Calculated properties

zirconium titanium tin sulfide ZrTiSnS6 in P3m1, +2% uniaxial strain along [11-20], other dimensions held by rVV10 => calculated minimum direct band gap 0.399 eV
AsCdCl6Tl in P312, on the lattice of TlCdSbCl6 by DFT (LDA) => calculated minimum direct band gap 2.962 eV
yttrium pyrosilicate in Fd-3m by OFR2 => calculated minimum direct band gap 5.187 eV
HHgPSi in P3m1 by DFT-HSE06 => calculated minimum direct band gap 2.053 eV
chalcopyrite CdSb2Sn by DFT-HSE06 => calculated minimum direct band gap 0.190 eV
La2S2Te in Immm by DFT-HSE06 => calculated minimum direct band gap 3.019 eV
CdHgS2 in I-42d by HISS => calculated minimum direct band gap 1.643 eV
Cu2S3Si in Cmc21, +2.25% biaxial strain in the (010) plane by DFT-HSE06 => calculated minimum direct band gap 2.506 eV; vs observed: unstrained Cu2S3Si (Cc): band gap = 2.56 eV (powder)
NaYIn2Br6 in R3, +1.8% shear strain between [0001] and [11-20] by DFT-r2SCAN => calculated minimum direct band gap 3.692 eV
strontium disulfide in I4/mcm by MN15-L => calculated minimum direct band gap 2.414 eV
Ga4HgSb4Te in R3m, -1% uniaxial strain along [11-20] by B3PW91 (remark: doubtful: differences from other cells or methods may come from unequal k-meshes, smearings or other settings) => calculated minimum direct band gap 0.745 eV
hydrogen chloride phase III, at 1 GPa by DD-r²SCANH => calculated minimum direct band gap 9.726 eV
lead beryllium zinc sulfide PbBeZn2S4 in P3m1 by LC-ωPBE => calculated minimum direct band gap 6.200 eV
ordered In0.5Ga0.5P in P3m1, at 0.5 GPa by DFT-r2SCAN => calculated minimum direct band gap 1.056 eV; vs observed: In0.5Ga0.5P (alloy, F-43m) at ambient pressure: band gap = 1.9 eV (298 K, direct, random alloy (disordered Ga/In))
indium gallium phosphide InGa2P3 in I-4m2, at 4 GPa by DFT-HSE06 => calculated minimum direct band gap 2.249 eV
Hg4MgSTe4 in I-4m2, -1.5% biaxial strain in the (001) plane by DFT-r2SCAN (remark: doubtful: the gap is so narrow that the bands may be crossed or inverted) => calculated minimum direct band gap 0.078 eV